Calculated properties

Cs$_2$CuBrCl$_6$ [I4/mmm]; HSE06; volume: 32.5 Å³/atom
Na$_2$ZnSiSe$_4$ [I$\bar{4}$2m]; HSE06; volume: 26.3 Å³/atom
Ruddlesden-Popper Ba2SnO4 [I4/mmm], -1% uniaxial strain along [110]; rigid-ion Morse (force field); volume: 16.3 Å³/atom; vs measured: unstrained Ba2SnO4 (I4/mmm): volume 16.17 Å³/atom (diffraction)
Li$_4$Zn$_3$ [I4/mmm]; PET-OMAD-S (machine-learned potential); volume: 15.0 Å³/atom
Zr$_6$NiSe$_2$ [P$\bar{6}$2m]; PBEsol; volume: 18.9 Å³/atom
Hf2B3C [Imm2], -3% uniaxial strain along [010]; r²SCAN; volume: 9.4 Å³/atom
CH$_5$NO$_2$ [Pc], under an applied pressure of 4 GPa; vdW-DF2; volume: 7.6 Å³/atom
InB2N3 [P63/m], at 3 GPa; rVV10; volume: 10.8 Å³/atom
Ag7Cu [P4/mmm], +2% biaxial strain in the (110) plane; EAM (force field); volume: 16.6 Å³/atom
hollandite TiO2 [I4/m]; rigid-ion Morse (force field); volume: 13.0 Å³/atom; vs measured: TiO2 (P42/mnm): volume 10.41 Å³/atom (diffraction)
MgCdCoAs$_2$O$_8$ [P1], +1.6% equibiaxial strain in (001); MACE-MPA-0 (machine-learned potential); volume: 13.8 Å³/atom
POI3 [Pmn21], +1% uniaxial strain along [001]; PBEsol+D3 (remark: doubtful: it relaxed to a cell whose proportions differ from the given one's by over 8%); volume: 31.8 Å³/atom
Ag$_2$ZnSiS$_4$ [I$\bar{4}$]; PBEsol; volume: 20.2 Å³/atom
C6Br4O6Ru2 [C2/m], at 4 GPa; rVV10; volume: 16.5 Å³/atom
SrCu$_4$Sn [F$\bar{4}$3m]; PET-OMAD-S (machine-learned potential); volume: 16.2 Å³/atom
BaNiO3 [P63mc]; PBEsol; volume: 13.0 Å³/atom; vs measured: volume 13.20 Å³/atom (diffraction)
PbSn$_2$ZnSe$_4$ [Pmm2]; SevenNet-0 (machine-learned potential); volume: 27.0 Å³/atom
AuBiS$_2$ [R$\bar{3}$m]; PET-OMat-S (machine-learned potential); volume: 22.1 Å³/atom
Hf2Ge2TiO10 [R3m]; PBEsol; volume: 9.7 Å³/atom
Ti2ReS3Se3 [Cm]; rVV10; volume: 20.4 Å³/atom
C$_{22}$H$_{24}$O$_4$ [P$\bar{1}$]; r²SCAN+D3(BJ); volume: 9.1 Å³/atom
HfZrSbAs [P6$_3$mc]; PBEsol; volume: 21.4 Å³/atom
MnFe5CoGe [P2/m], P2/m order with 29% unlike pairs; PBEsol; volume: 11.1 Å³/atom
B$_5$NPSb$_3$ [Cm]; r²SCAN; volume: 14.2 Å³/atom